DFT results

Task: estimate the DFT-PBEsol result for Ta<sub>2</sub>Nb<sub>3</sub>TiC<sub>6</sub> in Pm (uniaxial [010] strain of -3.6%, laterally clamped).
Answer: calculated band gap E<sub>g</sub> 0.0 eV

Q: What does HSE06@PBE give for BePb<sub>2</sub>S<sub>2</sub>Se in P3m1?
A: The calculated band gap E<sub>g</sub> is 1.2 eV.

Q: What does DFT-r2SCAN give for Sr<sub>2</sub>RuNbO<sub>6</sub> in I4/m ((001) in-plane biaxial strain of +1.6%)?
A: The calculated band gap E<sub>g</sub> is 0.0 eV.

Task: estimate the DFT-HSE06 result for MnSe in R-3m.
Answer: calculated band gap E<sub>g</sub> 2.5 eV
In experiments on MnSe (NaCl type, Fm-3m), the band gap is 2.5 eV.

Task: estimate the HSE06@PBE result for NaLiTaNbO<sub>6</sub> in R3.
Answer: calculated band gap E<sub>g</sub> 5.2 eV

Q: What does DFT (LDA) give for Mg<sub>2</sub>CdHg<sub>2</sub>Se<sub>5</sub> in I-4m2 (using the Mg<sub>2</sub>CdHg<sub>2</sub>S<sub>5</sub> cell parameters)?
A: The calculated band gap E<sub>g</sub> is 0.6 eV.

Q: What does GW (G0W0@PBE) give for antimony(III) sulfide in P-3m1?
A: The calculated band gap E<sub>g</sub> is 0.6 eV.
Experiment gives Sb2S3 (Pnma) a band gap of 1.7 eV (0 K).

Task: estimate the HSE06@PBE result for Rb3Cl2Br in P-6m2 (-2.4% uniaxial strain along [0001]).
Answer: calculated band gap E<sub>g</sub> 5.4 eV

Q: What does DFT-HSE06 give for wurtzite indium(III) arsenide in P6<sub>3</sub>mc ((0001) in-plane biaxial strain of -1%)?
A: The calculated band gap E<sub>g</sub> is 0.5 eV.
Experiment gives InAs (wurtzite, P63mc) a band gap of 0.48 eV (nanostructure, 10 K, polarized photocurrent spectroscopy).

Task: estimate the vdW-DF-C09 result for ZrTiSi<sub>2</sub> in P2<sub>1</sub>/m ((001) in-plane biaxial strain of +1.6%).
Answer: calculated band gap E<sub>g</sub> 0.0 eV

Q: What does DFT (LDA) give for MnCuZnAl in P4mm (pressurized to 12 GPa)?
A: The calculated band gap E<sub>g</sub> is 0.0 eV.

Q: What does rSCAN give for TaHf5 in P-62m?
A: The calculated band gap E<sub>g</sub> is 0.0 eV.

Q: What does HSE06@PBE give for GaAlN<sub>2</sub> in Pm ((100) in-plane biaxial strain of -0.75%)?
A: The calculated band gap E<sub>g</sub> is 3.1 eV.

Q: What does WC give for rock-salt potassium chloride (pressurized to 1 GPa)?
A: The calculated band gap E<sub>g</sub> is 5.3 eV.
Experimentally, KCl (rock-salt, Fm-3m) at ambient pressure has a band gap of 8.5 eV (approximate).

Task: estimate the HSE06@PBE result for CuPt-ordered Ga<sub>2</sub>PAs (uniaxial strain ε = +0.5% along [11-20]).
Answer: calculated band gap E<sub>g</sub> 1.5 eV
Measurements on unstrained GaP0.5As0.5 (alloy, F-43m) find a band gap of 2.05 eV.

Task: estimate the DFT-PBE result for CsRbSnF6 in P3m1 (on the lattice of CsRbTiF6).
Answer: calculated band gap E<sub>g</sub> 5.6 eV